Compound	Symmetry	System	lab value	Theory	Remark	Result
2H-silver	-	-	volume 17.81 Å³/atom (diffraction)	mBEEF	-	volume 17 Å³/atom
orthorhombic RhPt$_2$	Immm	-	-	HSE06	without LO-TO splitting	highest zone-center phonon 181 cm-1
orthorhombic Li$_3$CoNi$_5$Ge$_3$	Imm2	-	-	PET-OMat-S (machine-learned potential)	-	bulk modulus 134 GPa
cubic LiMoOsAl	F-43m	biaxially strained by -2.4% in the (001) plane	-	HSE06	-	volume 13 Å³/atom
ScHBr2	P63/mmc	-	-	rVV10	-	formation energy -1.5 eV/atom
monoclinic LaBiO$_2$Se	P2$_1$/m	-	-	MS-B86bl	-	formation energy -1.9 eV/atom
rhombohedral HgSSb4Sc4	#160	-	-	PET-OMat-S (machine-learned potential)	-	volume 34 Å³/atom
tetragonal Al$_3$NAs$_2$	I-4m2	+1.5% uniaxial deformation along [110]	-	mBEEF	-	volume 18 Å³/atom
monoclinic Sr$_2$ThLi$_2$S$_5$	C2/m	-	-	HSE06	-	volume 23 Å³/atom
2H-silicon	-	-0.5% uniaxial deformation along [0001]	unstrained Si (Fd-3m): volume 20.02 Å³/atom (diffraction)	GFN1-xTB (tight binding)	-	volume 22 Å³/atom
BaCdB2O5	C2	-	-	PBEsol	-	electron effective mass 0.54 m_e
HfSnO4	C2/c	+1.5% biaxial strain in the (100) plane	-	r2SCAN+SOC	-	volume 12 Å³/atom